DFT results

CdZn2Te3 (Cc, no. 9) | SevenNet-l3i5+D3(BJ) (machine-learned potential) | formation enthalpy -0.39 eV/atom
ScRhS (F-43m, no. 216) | DFT-HSE06 | formation enthalpy -1.24 eV/atom
Zr2MoAg (P4/mmm, no. 123) | MS-PBEl | formation enthalpy -0.13 eV/atom
Mg2ThS4 (Cmmm, no. 65) | DFT-PBEsol | formation enthalpy -1.54 eV/atom
Nb2MoO8 (P1) | DFT-r2SCAN | formation enthalpy -2.59 eV/atom
InScGe2O7 (C2) | SCAN (remark: doubtful: it includes the strain energy of another functional's geometry) | formation enthalpy -2.34 eV/atom
Tl3PS3 (R3m) | PET-OMat-S (machine-learned potential) | formation enthalpy -0.34 eV/atom
NaLaRuH6 (F-43m, no. 216) | PET-OMAD-S (machine-learned potential) | formation enthalpy -0.42 eV/atom
Li2AgAsS4 (I-42m, no. 121) | optB88-vdW | formation enthalpy -0.72 eV/atom
Hf2TiSeS5 (Cm, no. 8) | rev-vdW-DF2 (remark: doubtful: it includes the strain energy of another functional's geometry) | formation enthalpy -1.65 eV/atom
Ba2SeF2 (I4/mmm, no. 139) | DFT-HSE06 | formation enthalpy -3.31 eV/atom
ordered Ti0.8Zr0.2 (I4/m, no. 87) | DFT-HSE06 | formation enthalpy 0.12 eV/atom
Mo2Ge (P-31m) | PET-OMAD-S (machine-learned potential) | formation enthalpy 0.38 eV/atom
Ca2Mg3InZn6 (I4mm, no. 107) | DFT-r2SCAN | formation enthalpy -0.12 eV/atom
MoCu4Al (Cmmm, no. 65) | optB88-vdW | formation enthalpy 0.03 eV/atom
La2OCl (R-3m, no. 166) | LAK | formation enthalpy -2.45 eV/atom
HfRu3B (Pm-3m, no. 221) | SevenNet-l3i5 (machine-learned potential) | formation enthalpy -0.55 eV/atom
In3Ga3NPSb4 (Pmm2) | PET-OMat-S (machine-learned potential) | formation enthalpy -0.02 eV/atom
HfZr3Pd6Ag2 (I4mm, no. 107) | DFT-r2SCAN | formation enthalpy -0.66 eV/atom
Nb2PtSi2 (Immm) | DFT-r2SCAN | formation enthalpy -0.78 eV/atom
Al2B2P3Sb (R3m, no. 160) | PET-MAD-S 1.6 (machine-learned potential) | formation enthalpy -0.24 eV/atom
Sc4SbTe4 (C2/m, no. 12) | PET-MAD-S 1.6 (machine-learned potential) | formation enthalpy -1.39 eV/atom
B2 IrAl (Pm-3m) | DFT-HSE06 | formation enthalpy -1.17 eV/atom [measured: formation enthalpy = -185 kJ/mol (give or take 0.018, by direct synthesis calorimetry)]
Ca4Au (Pm-3m) | DFT (LDA) (remark: doubtful: it includes the strain energy of another functional's geometry) | formation enthalpy -0.28 eV/atom